With LDA, we obtain for ordered Mg₀.₅Zn₀.₅O in P4̄m2 (-2% biaxial strain in the (001) plane) a volume of 11.3 Å³/atom.
Calculations on As₃Ga₂In in I4̄m2 with PBEsol yield a volume of 24.5 Å³/atom.
Experiment gives CdSe (P63mc) a volume of 28.05 Å³/atom (diffraction). With MS2, we obtain for zincblende CdSe a volume of 28.5 Å³/atom.
Calculations on Co2Ag3Cu11 in P3m1 (-0.8% uniaxial strain along [0001]) with EAM (force field) yield a volume of 13.0 Å³/atom.
With optB86b-vdW, we obtain for Cd2AsCl in P3m1 (+2% biaxial strain in the (0001) plane) a volume of 29.9 Å³/atom.
Calculations on CdCoTe2 in P-4m2 with PBE yield a volume of 30.4 Å³/atom.
Calculations on CsLuO₈S₂ in C2/m (+1.5% biaxial strain in the (100) plane) with PBE+D3(BJ) yield a volume of 18.7 Å³/atom.
Experiment gives Si (Fd-3m) a volume of 20.02 Å³/atom (diffraction). With GFN1-xTB (tight binding), we obtain for Si-II a volume of 16.8 Å³/atom.